First-principles data

DFT (PBEsol) predicts that Na₂ZnO₂ in Ibam (compare: structure) has a volume in PBEsol of 13.18 Å³ per atom and a formation energy in PBEsol of -1.371 eV per atom. Experiment gives Na2ZnO2 (phase not stated) a formation enthalpy of -188 kcal/mol, or -1.63 eV/atom (298 K).
DFT (PBEsol) gives YPdAs in P6̄2m (compare: mixture) a volume in PBEsol of 18.67 Å³ per atom and a formation energy in PBEsol of -1.241 eV per atom.
DFT (PBEsol) gives ScNi₂Ga in Fm3̄m (compare: mixture) a volume in PBEsol of 13.22 Å³ per atom and a formation energy in PBEsol of -0.599 eV per atom. Experiment gives ScNi2Ga (Fm-3m) a volume of 13.67 Å³/atom (diffraction).
DFT (PBEsol) gives Mg₃CdS₄ in Pmn2₁ (compare: mixture) a volume in PBEsol of 23.07 Å³ per atom and a formation energy in PBEsol of -1.223 eV per atom.
DFT (PBEsol) predicts that gamma-LiBO₂ (compare: mixture) has a volume in PBEsol of 7.15 Å³ per atom and a formation energy in PBEsol of -2.468 eV per atom. When LiBO2 (P21/c) is measured, the volume is 9.26 Å³/atom (diffraction) and the formation enthalpy is -1032.2 kJ/mol, or -2.6745 eV/atom (298.15 K).
DFT (PBEsol) predicts that PbZrO₃ in R3c (compare: mixture) has a volume in PBEsol of 14.22 Å³ per atom and a formation energy in PBEsol of -2.531 eV per atom. In experiments on PbZrO3 (Pbam), the volume is 14.25 Å³/atom (300 K, diffraction).
DFT (PBEsol) gives Hf₃Co₄NiB₂ in P4/mbm (compare: elements) a volume in PBEsol of 11.89 Å³ per atom, a formation energy in PBEsol of -0.579 eV per atom and a largest moment on an atom in PBEsol of 0.00 μB.
DFT (PBEsol) gives Nb₂AlC MAX phase (compare: mixture) a volume in PBEsol of 14.32 Å³ per atom and a formation energy in PBEsol of -0.579 eV per atom.
DFT (PBEsol) gives LuOCl in P4/nmm (compare: structure) a volume in PBEsol of 15.60 Å³ per atom and a formation energy in PBEsol of -3.070 eV per atom. As measured, LuOCl (R-3m) has a formation enthalpy of -987.3 kJ/mol, or -3.411 eV/atom (solution calorimetry in 1.000 N HCl).
DFT (PBEsol) predicts that ThTaN₃ in R3̄c (compare: elements) has a volume in PBEsol of 12.88 Å³ per atom and a formation energy in PBEsol of -1.554 eV per atom.
DFT (PBEsol) predicts that ZrGeTe in P4/nmm (compare: elements) has a volume in PBEsol of 21.05 Å³ per atom and a formation energy in PBEsol of -0.875 eV per atom. In the lab, it shows a volume of 21.42 Å³/atom (diffraction).
DFT (PBEsol) predicts that SmAg4In in F-43m (compare: mixture) (remark: 4f levels left out) has a volume in PBEsol of 19.70 Å³ per atom and a formation energy in PBEsol of -0.277 eV per atom.
DFT (PBEsol) gives KNi₄Sb₂ in R3̄m (compare: mixture) a volume in PBEsol of 18.68 Å³ per atom and a formation energy in PBEsol of -0.237 eV per atom.
DFT (PBEsol) gives delafossite NdCuO₂ (compare: mixture) (remark: 4f levels left out) a volume in PBEsol of 16.93 Å³ per atom and a formation energy in PBEsol of -2.236 eV per atom. In experiments on it, the volume is 16.99 Å³/atom (diffraction).
DFT (PBEsol) gives BiCuSeCl₂ in Pnma (compare: mixture) a volume in PBEsol of 22.48 Å³ per atom and a formation energy in PBEsol of -0.605 eV per atom.
DFT (PBEsol) gives SmBi3 in Pm-3m (compare: mixture) (remark: 4f levels left out) a volume in PBEsol of 29.37 Å³ per atom and a formation energy in PBEsol of -0.463 eV per atom.
DFT (PBEsol) predicts that KAlSi₃O₈ in P3 (compare: structure) has a volume in PBEsol of 14.77 Å³ per atom and a formation energy in PBEsol of -2.839 eV per atom. In experiments on KAlSi3O8 (high sanidine, C2/m), the formation enthalpy is -3959.6 kJ/mol, or -3.1568 eV/atom (298.15 K).
DFT (PBEsol) predicts that La₂CBr₂ in P3̄m1 (compare: mixture) has a volume in PBEsol of 28.42 Å³ per atom and a formation energy in PBEsol of -1.147 eV per atom.
DFT (PBEsol) predicts that ThIrGe in Pnma (compare: mixture) has a volume in PBEsol of 19.94 Å³ per atom and a formation energy in PBEsol of -0.908 eV per atom.
DFT (PBEsol) gives V₄C₂N in C2 (compare: mixture) a volume in PBEsol of 9.63 Å³ per atom and a formation energy in PBEsol of -0.821 eV per atom.
DFT (PBEsol) gives Li₂BeH₄ in R3̄ (compare: structure) a volume in PBEsol of 13.01 Å³ per atom and a formation energy in PBEsol of -0.270 eV per atom. Experimentally, Li2BeH4 (P21/c) has a volume of 8.76 Å³/atom (293 K, diffraction).
DFT (PBEsol) predicts that Ba₆Dy₃GaO₁₂ in P2/c (compare: mixture) (remark: 4f levels left out) has a volume in PBEsol of 16.54 Å³ per atom and a formation energy in PBEsol of -2.915 eV per atom.
DFT (PBEsol) gives Zr₂CuSb₃ in P4̄m2 (compare: mixture) a volume in PBEsol of 21.39 Å³ per atom and a formation energy in PBEsol of -0.517 eV per atom. As measured, it has a volume of 22.51 Å³/atom (diffraction).
DFT (PBEsol) gives LaIr₃B₂ in P6/mmm (compare: mixture) a volume in PBEsol of 13.65 Å³ per atom and a formation energy in PBEsol of -0.654 eV per atom. Experimentally, it has a volume of 13.82 Å³/atom (diffraction).